Simulation summary

| Compound | Space group | System | Functional | Remark | Result | expt. |
|---|---|---|---|---|---|---|
| KSnFI₂ | P2₁/m | -3% (001) biaxial strain | GW (G0W0@r2SCAN) | - | calculated band gap 4.09 eV | - |
| MgBeGe2P4 | I-4 | +2% biaxial strain in the (110) plane | DFT-HSE06 | without LO-TO splitting | maximum zone-center phonon frequency (no LO-TO splitting) 512 cm^-1 | - |
| TaMoNiPt | Pmmm | - | SCAN+rVV10 | - | density of states within about 0.2 eV of the Fermi energy 0.645 states/eV per atom; Fermi-surface average of vF 4.071 10⁵ m/s | - |
| PtCu₂In | I4̄m2 | - | DFT-r2SCAN | - | basal-plane ρe-ph at room temperature 8.624 μΩ-cm; phonon-limited resistivity along the c axis at room temperature 5.210 μΩ-cm; e-ph coupling constant 0.280; electronic mean free path ℓ at room temperature 14.77 nm | - |
| Ba₂FeH₆ | Fm3̄m | - | DFT-HSE06 | without LO-TO splitting | maximum zone-center phonon frequency (no LO-TO splitting) 1524 cm^-1 | - |
| Sc₂TiIn₃ | P4/mmm | - | N12 | doubtful | mean atomic volume 20.5 Å³ per atom | - |
| NaMgAsO₄ | I4̄ | at a pressure of 20 GPa | HSE06+BSE | - | Eb (lowest direct exciton) 1.197 eV; energy of the first bright exciton 5.438 eV; n at 589 nm including e–h interaction 1.686 | - |
| MgGa | Pm-3m | - | WC | - | density of states within about 0.2 eV of the Fermi energy 0.351 states/eV per atom; Fermi-surface average of vF 15.06 10⁵ m/s | - |
| MgZn₂O₃ | I4/mmm | - | GW (G0W0@r2SCAN) | - | calculated band gap 3.57 eV | MgZn2O3 (alloy, P63mc): band gap 3.99 eV (film, optical transmission) |
| Lu₂Pb₂O₇ | Fd3̄m | - | DFT-PBEsol | doubtful | average ε∞ 5.941; n_avg (long-wavelength limit, mean over directions) 2.437 | - |
| NbIr3 | Pm-3m | +1% uniaxial strain along [111] | PET-OMAD-S (machine-learned potential) | without LO-TO splitting | maximum zone-center phonon frequency (no LO-TO splitting) 165 cm^-1 | - |
| SiC (carborundum) | Imm2 | +1.6% (100) biaxial strain | LC-ωPBE | - | calculated lowest direct band-gap energy E_dir 7.748 eV | unstrained SiC (3C, F-43m): smallest direct gap 6.0 eV (298 K) |
| RbBiSTe | R3m | - | DFT-PBEsol | - | low-frequency dielectric constant 31.4 | - |
| NaCuC2 | P4/mmm | - | DFT-r2SCAN | without LO-TO splitting | maximum zone-center phonon frequency (no LO-TO splitting) 2001 cm^-1 | - |
| Zn₂ScNO₂ | Cmc2₁ | with the lattice vectors of Zn₂GaNO₂ | DFT (LDA) | - | calculated band gap 2.34 eV | - |
| AgS₂ | Pa3̄ | - | DFT-HSE06 | - | calculated band gap 0.00 eV | - |
| ordered AuIn₀.₂Al₀.₈ | P4/mmm | - | DFT-HSE06 | - | mean atomic volume 17.4 Å³ per atom | - |
| ZrHfAg | P4/nmm | - | PET-OMAD-S (machine-learned potential) | - | C44 58.18 GPa; Poisson's ratio (Voigt–Reuss–Hill average) 0.376; longitudinal sound velocity vl (polycrystalline) 3.506 km/s; S-wave velocity of the polycrystalline material 1.564 km/s; Debye temperature ΘD from the average sound velocity 193.0 K | - |
| CoPt₃Si₈ | Cmmm | - | DFT-HSE06 | without LO-TO splitting | maximum zone-center phonon frequency (no LO-TO splitting) 429 cm^-1 | - |
| RbCaSbCl₆ | P312 | - | r2SCAN+rVV10 | - | mean atomic volume 32.6 Å³ per atom | - |
| LaYO₃ (lanthanum yttriate) | P3̄m1 | +2% [0001] uniaxial strain | HSE06+BSE | doubtful | Eb (lowest direct exciton) 0.527 eV; n at 589 nm including e–h interaction 2.152 | - |
| VHfCN | I4̄m2 | - | r2SCAN+SOC | - | calculated band gap 0.00 eV | - |
| MgVBr4 | P2/m | - | r2SCAN+D3(BJ)-ATM | - | mean atomic volume 26.2 Å³ per atom | - |
| AuZn | P6̄m2 | - | DFT-r2SCAN | - | crystal density 11.88 g/cm3; average nearest-neighbor distance ⟨dNN⟩ 2.645 Å; unit-cell parameter a 3.876 Å; c-axis lattice parameter 2.819 Å; average Zn-site bond length (8 nearest neighbors) 2.688 Å | - |
| La₄Sb₂S₃ | P3̄m1 | - | r2SCAN+D3(BJ) | - | mean atomic volume 31.8 Å³ per atom | - |
| KNa₂Au₃SbP | R3m | - | DFT-HSE06 | - | calculated band gap 0.75 eV | - |
| MoP₂ (molybdenum diphosphide) | C2/m | +3% biaxial strain in (001), no Poisson relaxation | DFT-r2SCAN | - | average nearest-neighbor distance ⟨dNN⟩ 2.436 Å; minimum first-shell distance around P 2.250 Å; maximum first-shell bond length around phosphorus 2.807 Å | - |
| Pd₂Cu₂InSn | I4mm | +0.8% (110) biaxial strain | vdW-DF3-opt2 | - | density of states within about 0.2 eV of the Fermi energy 0.397 states/eV per atom | - |
| ZrAs2O6F2 | P-3m1 | at 6 GPa | GW (G0W0@HSE06) | - | calculated band gap 6.98 eV | - |
| ZnZrIrNi | F-43m | - | r2SCAN-L | - | density of states within about 0.2 eV of the Fermi energy 0.649 states/eV per atom; Fermi-surface average of vF 4.232 10⁵ m/s | - |
| Mn₃Co | Pm3̄m | - | DFT-r2SCAN | doubtful | unit-cell parameter a 3.449 Å; crystal density 9.052 g/cm3; average nearest-neighbor distance ⟨dNN⟩ 2.439 Å | - |
| Pt (platinum) | Fm3̄m | +1% (110) biaxial strain | WC | - | mean atomic volume 15.3 Å³ per atom | unstrained Pt (Fm-3m): volume 15.08 Å³/atom (diffraction) |